crystal  space group  case  method  remark  maximum spin magnetic moment on a single atom [μB]  lab value
Rb6Co2O5  P42/mnm  -  r2SCAN  -  2.460  -
Mo2Ni3Si  P63/mmc  -  PBE  -  0.000  -
Fe2Sb3O7  Cmc21  -  r2SCAN  -  3.770  -
VOCl  P2/c  -  PBEsol  -  1.401  ordered moment 1.3 μB (monoclinic low-temperature phase, P112/n, for V, 2 K, neutron powder diffraction)
CoCl2  -  2D sheet, +1% uniaxial strain along a shortest lattice vector  WC  -  2.486  -
Fe3NiO6  Pc  -  r2SCAN  -  3.960  -
Sr3ZrTiRuO9  P3m1  -2.4% uniaxial strain along [0001], other dimensions held  HSE06  doubtful: the run may have ended in a false, metastable or unconverged electronic or spin state  1.148  -
KFeZn3F9  P-6c2  -  PBE+U  -  3.790  -